Al1 Co5 Nb1 Ti1 [Pmm2] by DFT-LDA => mean atomic volume 11 Å³/atom
Bi2 Mn1 Sr1 [I-4m2], 1.5 GPa by HSE06 hybrid DFT => mean atomic volume 30 Å³/atom [measured: Bi2 Mn1 Sr1 (I4/mmm) at ambient pressure: volume = 30.32 Å³/atom (diffraction)]
Cs1 H3 Sr1 [Pm-3m], +2% uniaxial strain parallel to [001] by r2SCAN meta-GGA => mean atomic volume 23 Å³/atom
TaNi2Zn3 [P4/mmm] by r2SCAN+rVV10 => mean atomic volume 13 Å³/atom
Gd1 N1 Sc2 Zn1 [P4/mmm] by GGA-PBEsol => mean atomic volume 18 Å³/atom
Ga3 In5 N8 [C222] by GGA-PBEsol => mean atomic volume 11 Å³/atom
HfPt2S2Se4 [P3m1], at 1 GPa by r2SCAN+D3(BJ) => mean atomic volume 21 Å³/atom
Hf1 Se12 Zr3 [Cm], +3% uniaxial strain parallel to [010] by SevenNet-0+D3(BJ) (machine-learned potential) => mean atomic volume 22 Å³/atom